DFT results

Crystal	Space group	System	experiment	Method	Result
Fe2CoNiB4	Pm, #6	-	-	PBE	lattice constant a 3.973 Å; lattice constant b 2.984 Å; lattice constant c 5.321 Å; density 7.176 g/cm³; mean distance to the nearest neighbour 1.960 Å; β of the conventional cell 90.93 °
HfSi2	Fddd	-	HfSi2 (Cmcm): density = 8.02 g/cm³	PBEsol	lattice constant a 4.998 Å; lattice constant b 8.508 Å; lattice constant c 8.863 Å; density 8.271 g/cm³; mean distance to the nearest neighbour 2.621 Å; shortest distance from Hf to another atom 2.666 Å
Ge4S2SeTe	I-4m2, #119	at 8 GPa	-	PBE	lattice constant a 5.467 Å; lattice constant c 10.85 Å; density 5.747 g/cm³; mean distance to the nearest neighbour 2.631 Å; shortest distance from Se to its first shell of neighbours 2.738 Å; longest distance from Se to its first shell of neighbours 2.795 Å
Nb3Zr2N5	R-3m, #166	-	-	PBE	lattice constant a 3.170 Å; lattice constant c 38.91 Å; density 7.816 g/cm³; mean distance to the nearest neighbour 2.234 Å
AlCu	Pm-3m, #221	-	AlCu (η, C2/m): density = 5.31 g/cm³	PBEsol	lattice constant a 2.961 Å; density 5.791 g/cm³; mean distance to the nearest neighbour 2.564 Å
MgZn3SSe3	Pm, #6	-2% biaxial strain in the (001) plane	-	r2SCAN	lattice constant a 7.859 Å; lattice constant b 3.927 Å; lattice constant c 11.58 Å; density 4.547 g/cm³; mean distance to the nearest neighbour 2.413 Å; shortest distance from S to its first shell of neighbours 2.345 Å
brookite (TiO2)	-	-	a = 9.19 Å (oP24, on the paper's own axes), density = 4.17 g/cm³ (brookite, theoretical density)	PBE	lattice constant a 5.176 Å; lattice constant b 9.265 Å; lattice constant c 5.507 Å; density 4.017 g/cm³; mean distance to the nearest neighbour 1.888 Å; shortest distance from O to its first shell of neighbours 1.867 Å
LiBO2	P2_1/c, #14	-	a = 5.853, b = 4.346 Å (monoclinic, infinite BO2 chains, single crystal, P2_1/c setting, single-crystal XRD, on the paper's own axes), density = 2.18 g/cm³	r2SCAN	lattice constant a 5.838 Å; lattice constant b 4.357 Å; lattice constant c 6.367 Å; density 2.261 g/cm³; mean distance to the nearest neighbour 1.493 Å; β of the conventional cell 115.5 °
SrTaNb2O6	Amm2, #38	-2% biaxial strain in the (100) plane	-	LDA	lattice constant a 2.949 Å; lattice constant b 11.38 Å; lattice constant c 7.143 Å; density 7.621 g/cm³; mean distance to the nearest neighbour 2.012 Å; shortest distance from O to its first shell of neighbours 1.902 Å
MgCd5S3Se3	Pm, #6	-	-	PBEsol	lattice constant a 7.257 Å; lattice constant b 4.200 Å; lattice constant c 10.27 Å; density 4.877 g/cm³; mean distance to the nearest neighbour 2.528 Å; β of the conventional cell 90.12 °
MnI2O7	Cmcm, #63	-	-	PBE+U	lattice constant a 10.07 Å; lattice constant b 8.088 Å; lattice constant c 7.148 Å
ordered Sn0.75Ge0.25Se2	P-3m1, #164	-	-	PBE+D3(BJ)	lattice constant a 3.788 Å; lattice constant c 23.84 Å; density 5.944 g/cm³; mean distance to the nearest neighbour 2.696 Å
Cs2TiCl3Br3	R3m, #160	at 3 GPa	-	PBEsol	lattice constant a 7.022 Å; lattice constant c 17.10 Å; density 4.501 g/cm³; mean distance to the nearest neighbour 2.636 Å; shortest distance from Br to its first shell of neighbours 2.494 Å; longest distance from Br to its first shell of neighbours 2.494 Å
HfZrNb2O8	P2/m, #10	-1.6% uniaxial strain along [001]	-	PBE	lattice constant a 6.226 Å; lattice constant b 3.589 Å; lattice constant c 6.095 Å; density 7.549 g/cm³; mean distance to the nearest neighbour 2.163 Å; shortest distance from Nb to its first shell of neighbours 2.143 Å
ordered In0.8Ga0.2Bi	R3m, #160	+2.25% biaxial strain in the (0001) plane	-	PBE	lattice constant a 4.899 Å; lattice constant c 57.74 Å; density 6.532 g/cm³; mean distance to the nearest neighbour 2.933 Å; shortest distance from Bi to its first shell of neighbours 2.805 Å; longest distance from Bi to its first shell of neighbours 2.986 Å
In2PAs	Pmn21	+1% uniaxial strain along [100]	-	PBE	lattice constant a 4.326 Å; lattice constant b 8.584 Å; lattice constant c 6.016 Å; density 4.987 g/cm³; mean distance to the nearest neighbour 2.601 Å; shortest distance from In to its first shell of neighbours 2.580 Å